{"compound": "ScAlBN3", "space_group": "P-3m1, no. 164", "method": "rVV10", "volumetric mass density [g/cc]": 2.568, "mean nearest-neighbor separation [angstrom]": 1.806, "cell parameter a [angstrom]": 3.035, "lattice constant c [angstrom]": 20.22, "⟨dNN⟩ (Sc site, 3-fold coordination) [angstrom]": 1.912}
{"compound": "Mo6NiSe8", "space_group": "R-3", "method": "PBE", "net spin moment [μ_B/atom]": 0.04}
{"compound": "GaSc3O6", "space_group": "R3, no. 146", "system": "-0.5% isotropic strain within the (0001) plane", "method": "PET-OMat-S (machine-learned potential)", "mean atomic volume [Å³/atom]": 11.4}
{"compound": "Na3AlCSe", "space_group": "Ima2, no. 46", "system": "-2% isotropic strain within the (001) plane", "method": "PBEsol", "cell parameter a [angstrom]": 5.617, "b [angstrom]": 12.43, "lattice constant c [angstrom]": 6.707, "volumetric mass density [g/cc]": 2.652, "mean nearest-neighbor separation [angstrom]": 2.419, "shortest Se–neighbor distance in the first coordination shell [angstrom]": 2.654}
{"compound": "NbAs", "space_group": "P-6m2, no. 187", "method": "PBE", "mean atomic volume [Å³/atom]": 17.7, "measured": "NbAs (I41md): volume = 17.39 Å³/atom (diffraction)"}
{"compound": "zinc-blende SiGe", "space_group": "F-43m", "method": "PET-MAD-S 1.6 (machine-learned potential)", "mean atomic volume [Å³/atom]": 21.4}
{"compound": "CaCu5-type LaNi5", "system": "+1.5% isotropic strain within the (11-20) plane", "method": "PBEsol", "cell parameter a [angstrom]": 4.953, "lattice constant c [angstrom]": 3.977, "volumetric mass density [g/cc]": 8.626, "mean nearest-neighbor separation [angstrom]": 2.500, "shortest Ni–neighbor distance in the first coordination shell [angstrom]": 2.422, "longest Ni bond length in the first coordination shell [angstrom]": 2.476, "measured": "unstrained LaNi5 (CaCu5 type, P6/mmm): a = 5.015, c = 3.987 Å, density = 8.27 g/cm³ (calculated from unit cell)"}
{"compound": "Sc2O3", "space_group": "Pbcn, no. 60", "method": "MACE-MPA-0 (machine-learned potential)", "Voigt–Reuss–Hill shear modulus [GPa]": 87.93, "Young's modulus (Voigt–Reuss–Hill average) [GPa]": 225.2, "measured": "Sc2O3 (Ia-3): shear modulus = 90.52 GPa (sonic resonance); Sc2O3 (cubic, Ia-3): Young's modulus = 220 GPa (293 K)"}
{"compound": "Pt5Pd3Si8", "space_group": "Pm, no. 6", "system": "under 4.5 GPa", "method": "WC", "DOS within ~0.4 eV of EF [states/eV per atom]": 0.247}
{"compound": "MoP2", "space_group": "C2/m, no. 12", "system": "+3.38% [010]/[001] shear strain", "method": "PBE", "mean nearest-neighbor separation [angstrom]": 2.397, "shortest Mo–neighbor distance in the first coordination shell [angstrom]": 2.468, "longest Mo bond length in the first coordination shell [angstrom]": 3.167}
{"compound": "La2ScAlO6", "space_group": "I4/m, no. 87", "system": "+0.8% isotropic strain within the (001) plane", "method": "revPBE", "calculated direct gap Eg,dir [eV]": 3.717}
{"compound": "Pb2HfSnO6", "space_group": "P4/mmm", "method": "r2SCAN+rVV10", "effective mass of electrons [m₀]": 0.29}
{"compound": "CoPdSi4", "space_group": "R-3m", "method": "MACE-MPA-0 (machine-learned potential)", "ΔEf [eV atom⁻¹]": -0.33}
{"compound": "SbTaC2", "space_group": "P3m1, no. 156", "method": "LDA", "DOS within ~0.4 eV of EF [states/eV per atom]": 0.262}
{"compound": "InAs", "system": "ε_[111] = -1%, uniaxial", "method": "PBEsol", "mean atomic volume [Å³/atom]": 28.1, "measured": "unstrained InAs (F-43m): volume = 27.79 Å³/atom (diffraction)"}
{"compound": "ordered Ge0.25Si0.75O2", "space_group": "P321, no. 150", "system": "+1% isotropic strain within the (0001) plane", "method": "PBEsol", "cell parameter a [angstrom]": 5.117, "lattice constant c [angstrom]": 17.58, "volumetric mass density [g/cc]": 2.373, "mean nearest-neighbor separation [angstrom]": 1.636, "shortest O–neighbor distance in the first coordination shell [angstrom]": 1.619, "out-of-plane strain normal to (0001) [%]": -0.245}
{"compound": "PbZnTe2", "space_group": "P-4m2, no. 115", "method": "LDA", "ΔEf [eV atom⁻¹]": -0.17}
{"compound": "Pb2BiNbO6", "space_group": "Amm2, no. 38", "system": "-2% isotropic strain within the (010) plane", "method": "RPBE", "remark": "doubtful: it relaxed to a cell whose proportions differ from the given one's by over 8%", "mean atomic volume [Å³/atom]": 19.0}
{"compound": "LaTaO4", "space_group": "P-4m2, no. 115", "method": "r²SCAN", "hole effective mass (harmonic mean over directions) [m₀]": 3.621}
{"compound": "Ag2CuIn", "space_group": "P3m1", "system": "at 4 GPa", "method": "LDA", "calculated bandgap energy [eV]": 0.00}
{"compound": "Ruddlesden–Popper Sr2FeO3F", "system": "+1% (001) biaxial strain, out-of-plane dimension fixed", "method": "r²SCAN", "highest spin moment of any atom [μ_B]": 3.971}
{"compound": "ordered Sc0.75Al0.25N", "space_group": "I4/mmm, no. 139", "system": "-0.5% isotropic strain within the (001) plane", "method": "PET-MAD-S 1.6 (machine-learned potential)", "strain energy [meV atom⁻¹]": 0.758, "average in-plane stress (σxx + σyy)/2 (tensile > 0) [GPa]": -2.294}
{"compound": "CaLa2Se4", "space_group": "I-42d", "method": "r²SCAN", "mean atomic volume [Å³/atom]": 26.6}
{"compound": "CoBr2", "space_group": "P-3m1", "method": "HSE06", "calculated bandgap energy [eV]": 3.49, "measured": "CoBr2 (P-3m1): band gap = 3.0 eV (film, 1 layer, scanning tunnelling spectroscopy)"}
{"compound": "BiSb", "space_group": "P2/c", "system": "-0.5% biaxial strain in the (001) plane", "method": "PBEsol", "calculated bandgap energy [eV]": 0.00}
{"compound": "zincblende AlN", "system": "+1.6% (110) biaxial strain, out-of-plane dimension fixed", "method": "PBEsol", "calculated direct gap Eg,dir [eV]": 3.578, "measured": "AlN (F-43m): smallest direct gap = 5.93 eV (film, spectroscopic ellipsometry)"}
{"compound": "NdAuCd", "space_group": "P63/mmc, no. 194", "method": "r2SCAN+D3(BJ)", "remark": "doubtful: the run may have ended in a false, metastable or unconverged electronic or spin state", "DOS within ~0.2 eV of EF [states/eV per atom]": 0.883, "degree of spin polarisation around EF [%]": 28.64, "highest spin moment of any atom [μ_B]": 2.894}
{"compound": "elpasolite Cs2NaYCl6", "system": "under 0.5 GPa", "method": "PBEsol", "mean atomic volume [Å³/atom]": 29.6, "measured": "Cs2NaYCl6 (Fm-3m) at ambient pressure: volume = 30.97 Å³/atom (diffraction)"}
{"compound": "ordered Zr0.5Ti0.5Si0.75Ge0.25", "space_group": "Pm, no. 6", "method": "MACE-MPA-0 (machine-learned potential)", "remark": "without LO-TO splitting", "highest optical phonon frequency at Γ [cm^-1]": 368}
{"compound": "Sr3P2As4I4", "space_group": "P3m1", "method": "PET-OMAD-S (machine-learned potential)", "remark": "doubtful: it relaxed to a cell whose proportions differ from the given one's by over 8%", "softest optical mode frequency at q = 0 (negative if unstable) [cm^-1]": -74.76}
{"compound": "Li3NbS4", "space_group": "P-43m, no. 215", "system": "+0.75% isotropic strain within the (001) plane", "method": "HSE06@PBE", "calculated bandgap energy [eV]": 4.07}
{"compound": "ordered Cs0.6Rb0.4Cl", "space_group": "P4/mmm, no. 123", "method": "LDA", "mean atomic volume [Å³/atom]": 29.8}